According to vdW-DF-cx, a freestanding sheet of monoclinic ordered GeSe₀.₅Te₀.₅ (P2₁/m) (number of layers: 1) has a hole mass (harmonic mean over directions) of 0.114 m_e.
At the r²SCAN level, a neutral Al vacancy (site 2 of 2) in GaAl2BAs4 (Cm) (32-atom cell, from the pure elements) (remark: doubtful) shows a formation energy of 3.14 eV.
According to r²SCAN, monoclinic ordered ZnS₀.₅Se₀.₅ (Cm) has a formation energy of -0.92 eV per atom.
At the PBEsol level, the cubic GeNiSi (1 1 0) surface (F4̄3m) (film thickness 4.0 Å) (remark: doubtful: it includes the strain energy of another functional's geometry) shows a surface energy of 1.22 J/m².
According to PBE, TiNbRu2 (Fm-3m) has a volume of 15.3 Å³ per atom.
According to PET-OMat-S (machine-learned potential), the NaTl-type ZnLi (1 1 1) surface (Fd3̄m) (film thickness 17.8 Å) has a surface energy of 0.65 J/m².
According to PBE+D3(BJ), trigonal VAsBr (P3m1) has a magnetic moment of 0.24 μB per atom.
At the LDA level, orthorhombic intermetallic YNbV₅Sn₆ (Cmm2) (remark: doubtful: it includes the strain energy of another functional's geometry) shows an energy of mixing from YNb6Sn6 and YV6Sn6 in the P6/mmm structure of 11.52 meV/atom.
At the MACE-MPA-0 (machine-learned potential) level, CoNi3GeSi3 (Imm2) shows a highest zone-centre vibration of the computed cell of 344.1 cm⁻¹.
According to PBE+D3, a Ga_Ge center in tetragonal ordered Ge₀.₅SiSn₀.₅C (I4̄m2) (substitution level 1/5) has a density of states within about 0.4 eV of the Fermi level of 0.203 states/eV per atom.
At the revPBE level, Cu substituting for Al in Al3Ir (P63/mmc) (1 in 36) (remark: doubtful: it includes the strain energy of another functional's geometry) shows a substitution energy of -0.39 eV.
At the PBE+D3 level, the orthorhombic Ga₂InPSb₂ (0 1 0) surface (Imm2) (film thickness 6.4 Å) (remark: doubtful: it includes the strain energy of another functional's geometry) shows a surface energy of 0.70 J/m².
According to HSE06@PBE, the (010) surface of Ga2AlAs3 (Imm2) (6.0 Å film) has an ionization energy of 5.63 eV.
As measured, AlNi (Pm-3m) has a formation enthalpy of -120 kJ/mol (give or take 0.041, by oxide melt solution calorimetry). According to r²SCAN, monoclinic intermetallic AlNi (C2/m) (remark: doubtful: it includes the strain energy of another functional's geometry) has a formation energy of -0.48 eV per atom.
According to PBE, cubic ordered Mg₀.₂₅Zn₀.₇₅O (Pm3̄m) has a bulk modulus of 162 GPa.
In experiments on HfO2 (phase not stated), the electron affinity is 2.7 eV. At the PW91 level, the anatase hafnium oxide (0 0 1) surface (film thickness 13.2 Å) shows an electron affinity of 2.48 eV.
At the LDA level, a neutral Hf vacancy in C15 HfFe2 (Fd-3m) (24-atom cell) shows a density of states within about 0.4 eV of the Fermi level of 1.092 states/eV per atom, a spin polarisation near the Fermi level of -4.60 %, a net spin moment of the cell of 22.21 μB and a largest spin moment on one atom of 1.722 μB.
At the PET-MAD-S 1.6 (machine-learned potential) level, a Hᵢ (q = 0) center in tetragonal potassium copper sulfide (KCu₄S₃) (P4/mmm) (32-atom simulation cell, with respect to the elemental phases) shows a formation energy of 0.48 eV.
According to PBE+D3(BJ), a Vac_Mo (q = 0) center (next to 3 Se and 3 Te) in trigonal ordered W₀.₅Mo₀.₅Se₁.₅Te₀.₅ (P3m1) (36-atom simulation cell, with respect to the elemental phases) has a formation energy of 4.00 eV.
According to PBE, CsCl-type CoTi has a volume of 13.3 Å³ per atom.
At the vdW-DF-C09 level, the (0001) surface of Ba3GaN3 (P63/m) (11.4 Å film) shows a calculated smallest direct gap of 0.772 eV.
At the LDA level, a freestanding sheet of monoclinic hafnium zirconium tantalum selenide (HfZrTaSe₆) (Cm) (number of layers: 1) (remark: doubtful: it includes the strain energy of another functional's geometry) shows a formation energy of -1.09 eV per atom.
Experimentally, CdO (Fm-3m) has a mean surface energy of 0.5 J/m² (rough surface enthalpy from heat of dissolution of powder, heat of solution calorimetry). At the r²SCAN+D3(BJ) level, the rock-salt cadmium oxide (0 0 1) surface (film thickness 9.4 Å) (remark: doubtful: it includes the strain energy of another functional's geometry) shows a surface energy of 0.98 J/m².
According to PBE, the orthorhombic platinum silicide (0 1 0) surface (Pnma) (film thickness 5.5 Å) has a density of states within about 0.2 eV of the Fermi level of 0.398 states/eV per atom.